crystal  symmetry  case  functional  remark  result  experimental value
Ba2Cu2ZrS5  C2/m  electron carriers  HSE06 + SOC  -  Seebeck coefficient at 300 K and a carrier concentration of 1e+18 cm⁻³ -469 uV/K; Seebeck coefficient at 300 K and a carrier concentration of 1e+19 cm⁻³ -275 uV/K; Seebeck coefficient at 300 K and a carrier concentration of 1e+20 cm⁻³ -116 uV/K; Seebeck coefficient at 300 K and a carrier concentration of 1e+21 cm⁻³ -30 uV/K  -
YPdF5  P-1  -  r²SCAN  -  isochoric specific heat capacity (298 K) 0.515 J/g·K  -
D022 TiAl3  -  absolute temperature 600 K  r²SCAN  -  third-order anharmonic force in classically sampled thermal configurations as a percent of the harmonic force 18; four-phonon share of heat-carrying phonon scattering in per cent 29; coherence contribution to lattice thermal conductivity in percent 2  -
triclinic NaTiSi2O6  -  -  r2SCAN+U  without LO-TO splitting  highest-frequency Γ mode without LO–TO splitting 1042 1/cm  NaTiSi2O6 (C2/c): highest zone-centre phonon 1042 cm⁻¹ (powder, 295 K, Raman scattering)
Sr2TaMoO6  Fm-3m  -  HSE06  -  optical permittivity ε_opt 5.29; index of refraction 2.30; birefringence Δn 0.000; electronic zero-frequency reflectivity R(0) 0.155; electronic polarizability volume 18.7 Å³ per formula unit  -
ZnMnCr4Te8  F-43m  -  r2SCAN+rVV10  -  mean onsite force constant of the zinc atoms 74 N/m; mean onsite force constant of the manganese atoms 99 N/m; mean onsite force constant of the chromium atoms 142 N/m; mean onsite force constant of the tellurium atoms 114 N/m  -
In4GeSb2Te  I-42m  -  r2SCAN+rVV10  -  root-mean-square displacement of In along one axis at 298 K 0.129 Å; root-mean-square displacement of Ge along one axis at 298 K 0.121 Å; root-mean-square displacement of Sb along one axis at 298 K 0.118 Å; root-mean-square displacement of Te along one axis at 298 K 0.114 Å  -
BiCr2SbO8  Cmmm  -  r2SCAN+U and HSE06  -  total (electronic + ionic) dielectric constant 11.9  -